Calculated properties

Crystal, Space group, Case, Method, Remark, Computed E_g [eV], lab value
FeNiTe2, P-3m1, "(11-20)-oriented surface, film thickness 3.9 Å", PBEsol, doubtful, 0.00, -
elpasolite Cs2KScCl6, Fm-3m, "(110) surface, 15.7 Å film", PBE, -, 3.81, -
Ba2Sr2Mg2P3Cl3, Cm, -, HSE06, -, 0.64, -
Cs2Pb2IBr5, I4/mmm, -, r2SCAN, -, 1.90, -
LiBeAs, P4/nmm, "(100)-oriented surface, film thickness 5.6 Å", LDA, -, 0.48, -
SnGeS4, P2/m, "sheet, 3 layers", LDA (VWN), -, 0.69, -
RuAl2, I4/mmm, "(110)-oriented surface, film thickness 13.4 Å", LDA, -, 0.00, "bulk RuAl2 (Fddd): band gap 0.3 eV (polycrystal, 95% dense, Arrhenius fit of resistivity above 500 K)"
CdPbSTe, R3m, "(11-20)-oriented surface, film thickness 4.2 Å", PBEsol, -, 1.58, -
wurtzite MgTe, P63mc, "(11-20) surface, 9.2 Å film", HSE06, -, 3.50, "bulk MgTe (β, wurtzite, P63mc): band gap 3.49 eV (direct)"
LiSi2N3, Cmc21, "(110)-oriented surface, film thickness 4.6 Å", HSE06@PBE, -, 4.50, "bulk LiSi2N3 (Cmc21): optical gap 6.4 eV (the energy of exciton creation, at an unstated temperature, by diffuse reflectance)"
In2YAl3N6, Cm, -, HSE06, -, 2.67, -
Sr2CN2Cl2, C2/m, "(100) surface, 14.3 Å film", revPBE, doubtful, 4.13, -
Ca2Zn2S3Se, P3m1, "(11-20)-oriented surface, film thickness 10.4 Å", PBE, -, 2.26, -
Na2AgSn, P63/mmc, "(10-10) surface, 12.6 Å film", PBE, -, 0.00, -
anti-K2NiF4-type Ca4Bi2O, -, -, PBE0@PBE, -, 2.26, -
Bi6SeS2Te6, -, sheet, HSE06@PBE, -, 1.47, -
MoSeTe, P-3m1, "ultrathin sheet, 2-layer", r2SCAN, -, 0.79, -
Lu4Pt2CoNiSb4, R3m, -, PW91, -, 0.00, -
AlBNSb, P3m1, "(11-20) surface, 6.8 Å film", PBEsol, -, 0.37, -
Sb3GaSe2S2Te2, Cm, -, HSE06, -, 0.81, -
Na3LiI4, R-3m, "(10-10) surface, 3.9 Å film", WC, -, 3.28, -
Bi2OS2, P4/nmm, "sheet, 1 layer", rev-vdW-DF2, -, 0.97, "Bi2OS2 (P4/nmm): optical gap 0.99 eV (from a Tauc plot that assumes a direct transition, at an unstated temperature, by diffuse reflectance, on a powder)"
In2AlN3, Imm2, "(010) surface, 15.2 Å film", HSE06@PBE, -, 1.58, -
Rb3BrI2, P4/mmm, "(110)-oriented surface, film thickness 12.1 Å", RPBE+D3, -, 3.48, -